| Compound | Symmetry | System | Theory | Result | expt. |
|---|---|---|---|---|---|
| RuO4 | C2/c | -2% biaxial strain in the (001) plane | r2SCAN+D3(BJ) | lattice constant a 8.961 angstrom; unit-cell parameter b 4.221 angstrom; c lattice constant 8.325 angstrom; crystallographic density Dx 3.881 g/cc; ⟨dNN⟩ 1.688 angstrom; smallest first-neighbour distance of oxygen 1.688 angstrom | unstrained RuO4 (monoclinic, C2/c): density = 3.29 g/cm³ (298 K) |
| Y2Ni3MnGe4 | P-4m2 | -1.6% biaxial strain in the (001) plane | r2SCAN | lattice constant a 3.971 angstrom; c lattice constant 10.18 angstrom; crystallographic density Dx 7.234 g/cc; ⟨dNN⟩ 2.512 angstrom; smallest first-neighbour distance of yttrium 3.038 angstrom; largest Y–ligand distance in the first coordination shell 3.293 angstrom | - |
| SnFe₅ | C2/m, no. 12 | FM | r2SCAN | lattice constant a 8.906 angstrom; unit-cell parameter b 4.174 angstrom; c lattice constant 5.203 angstrom; crystallographic density Dx 8.405 g/cc; ⟨dNN⟩ 2.504 angstrom; interaxial angle β in the conventional cell 125.6 degrees | - |
| Ni₃CaSi₂ | P6/mmm, no. 191 | - | r2SCAN | lattice constant a 5.179 angstrom; c lattice constant 3.572 angstrom; crystallographic density Dx 5.451 g/cc; ⟨dNN⟩ 2.439 angstrom | - |
| Mo₂W₂P₅As₃ | Cm, no. 8 | 1.5 GPa | r2SCAN | lattice constant a 15.27 angstrom; unit-cell parameter b 3.205 angstrom; c lattice constant 10.19 angstrom; crystallographic density Dx 8.385 g/cc; ⟨dNN⟩ 2.326 angstrom; smallest first-neighbour distance of arsenic 2.256 angstrom | - |
| silver tantalate | C2/m, no. 12 | 3 GPa | r2SCAN | lattice constant a 10.21 angstrom; unit-cell parameter b 3.790 angstrom; c lattice constant 6.829 angstrom; crystallographic density Dx 8.653 g/cc; ⟨dNN⟩ 1.975 angstrom; smallest first-neighbour distance of tantalum 1.828 angstrom | AgTaO3 (perovskite type) at ambient pressure: density = 9.244 g/cm³ (X-ray cell volume) |
| C30H12O4 | P-1 | - | rVV10 | lattice constant a 8.928 angstrom; unit-cell parameter b 9.379 angstrom; c lattice constant 11.89 angstrom; crystallographic density Dx 1.658 g/cc; ⟨dNN⟩ 1.222 angstrom | a = 9.009, b = 9.437, c = 12.056 Å (single crystal, 298 K, synchrotron single-crystal X-ray diffraction, on the paper's own axes) |
| Ta2TiSiC4 | P3m1 | - | r2SCAN | lattice constant a 3.324 angstrom; c lattice constant 10.77 angstrom; crystallographic density Dx 7.831 g/cc; ⟨dNN⟩ 1.997 angstrom | - |
| Pd₇NiB₄ | Cm, no. 8 | uniaxially strained by -1.6% along [001] | r2SCAN | lattice constant a 9.368 angstrom; unit-cell parameter b 6.301 angstrom; c lattice constant 6.720 angstrom; crystallographic density Dx 9.521 g/cc; ⟨dNN⟩ 2.058 angstrom; smallest first-neighbour distance of nickel 1.982 angstrom | - |
| MnTiAs | P-62m, no. 189 | magnetic ordering: UUD | PBEsol | lattice constant a 6.332 angstrom; c lattice constant 3.489 angstrom; crystallographic density Dx 7.310 g/cc; ⟨dNN⟩ 2.444 angstrom | - |
| RbCo3O6 | C2/m | -1% biaxial strain in the (010) plane | PBEsol | lattice constant a 4.789 angstrom; unit-cell parameter b 8.414 angstrom; c lattice constant 6.687 angstrom; crystallographic density Dx 4.544 g/cc; ⟨dNN⟩ 1.954 angstrom; smallest first-neighbour distance of oxygen 1.856 angstrom | - |
| silica | Ama2, no. 40 | 8 GPa | HSE06 | lattice constant a 7.917 angstrom; unit-cell parameter b 8.369 angstrom; c lattice constant 4.544 angstrom; crystallographic density Dx 2.651 g/cc; ⟨dNN⟩ 1.603 angstrom; smallest first-neighbour distance of oxygen 1.602 angstrom | SiO2 (amorphous, fused quartz fiber) at ambient pressure: density = 2.2 g/cm³ |